formula; space group; case; experiment; theory; remark; result
ZrNbNi2; Pm; -; -; PBEsol; -; average volume per atom 15 Å³ per atom
Bi₂Sb₂S₃Se₃; R3m; pressure: 2 GPa; -; PBE+D3(BJ); -; average volume per atom 25 Å³ per atom
Hf₃TiO₈; P2/m; pressure: 3 GPa; -; GW (G₀W₀@PBEsol); -; calculated bandgap 4.1 eV
face-centered cubic Pd; -; -; -; r²SCAN; doubtful: it includes the strain energy of another functional's geometry; energy relative to hcp -39.30 meV atom⁻¹
HgO; P3₂21; +1.5% equibiaxial strain in (0001), other strain components zero; unstrained HgO (Pnma): band gap 1.9 eV (powder); r2SCAN+rVV10; -; calculated bandgap 1.5 eV
3R-MoSe₂; R3m; -; MoSe2 (P63/mmc): smallest direct gap 1.54 eV (spectroscopic ellipsometry); GFN1-xTB (tight binding); doubtful: it relaxed to a cell whose proportions differ from the given one's by over 8%; calculated Eg (direct) 1.209 eV
zinc-blende SnC; -; -; -; optB88-vdW; -; effective mass of electrons 0.10 m_e
tetragonal ZrOS; -; [110] axis strained uniaxially by -1%; -; PET-OMAD-S (machine-learned potential); without LO-TO splitting; highest Γ-point phonon frequency 581 cm⁻¹
ReFeCoNi; Pmmm; -; -; PBE; not the ground state; "density of states within about 0.2 eV of the Fermi energy 1.310 states/eV per atom; Fermi-surface average of vF 2.309 10⁵ m/s; spin polarisation of the electronic states near the Fermi level 4.90 %; max. atomic spin moment ms 0.549 μ_B"
hcp Ag; P63/mmc; -; -; GFN1-xTB (tight binding); without LO-TO splitting; highest Γ-point phonon frequency 160 cm⁻¹
CsCl-type MnRh; -; -; MnRh (tetragonal CuAu (L1_0) type, P4/mmm): ordered moment 2.3 μB (for Mn, 77 K, neutron diffraction); PBE; -; "single-crystal elastic constant C12 144.3 GPa; single-crystal elastic constant C44 108.3 GPa; max. atomic spin moment ms 3.472 μ_B"
PtCuAl₃; P3m1; -; -; EAM (force field); doubtful: it relaxed to a cell whose proportions differ from the given one's by over 8%; "polycrystalline shear modulus in the Voigt-Reuss-Hill approximation 12.62 GPa; aggregate Young's modulus Y (VRH) 36.11 GPa; single-crystal elastic constant C11 108.7 GPa; single-crystal elastic constant C12 99.81 GPa; single-crystal elastic constant C13 59.97 GPa; single-crystal elastic constant C33 129.9 GPa"
BaPbSn₂F₈; -; two-dimensional (2D) nanosheet, +1.5% in-plane biaxial strain; -; HSE06; -; EA 1.4 eV
CaCNP; R3m; -; -; PBEsol; -; average volume per atom 19 Å³ per atom
hexagonal close-packed Ta; -; -; -; revTPSS; -; density of states within about 0.2 eV of the Fermi energy 1.239 states/eV per atom
Si3H; -; sheet, -2% biaxial strain in its plane; -; LDA; -; softest optical mode frequency at q = 0 (negative if unstable) 66.88 cm⁻¹
CuAl₃; C2/m; [100] axis strained uniaxially by -1.2%; -; r²SCAN; -; density of states within about 0.2 eV of the Fermi energy 0.326 states/eV per atom
antifluorite Mg2Sn; Fm-3m; at 6 GPa; Mg2Sn (antifluorite, Fm-3m) at ambient pressure: band gap 0.21 eV (298 K); SCAN; doubtful: the gap is so narrow that the bands may be crossed or inverted; calculated bandgap 0.1 eV
HgZn₅S₄Se₂; Cm; +0.5% biaxial strain parallel to (001); -; r²SCAN; -; effective mass of electrons 0.15 m_e
B1 ZnO; -; -; ZnO (wurtzite, P63mc): band gap 3.37 eV; HSE06@PBE; -; calculated Eg (direct) 3.394 eV
RbNaLi2O2; Pmn21; +2.4% uniaxial strain along [001]; -; PET-MAD-S 1.6 (machine-learned potential); -; "strain energy per atom 0.680 meV atom⁻¹; longitudinal stress in uniaxial tension (+) or compression (−) 0.564 GPa"
WMoS₂Te₂; P6̄m2; +1.6% biaxial strain parallel to (0001); -; rVV10; -; average volume per atom 23 Å³ per atom
HfTiGe₂Si₂; F222; [100] axis strained uniaxially by -3%; -; PBE; -; density of states within about 0.2 eV of the Fermi energy 0.350 states/eV per atom
Li₃AgF₄; R3̄m; -; -; SevenNet-l3i5+D3(BJ) (machine-learned potential); -; "polycrystalline shear modulus in the Voigt-Reuss-Hill approximation 21.30 GPa; aggregate Young's modulus Y (VRH) 58.34 GPa; single-crystal elastic constant C11 122.8 GPa; single-crystal elastic constant C12 49.39 GPa; single-crystal elastic constant C13 43.95 GPa; single-crystal elastic constant C33 154.0 GPa"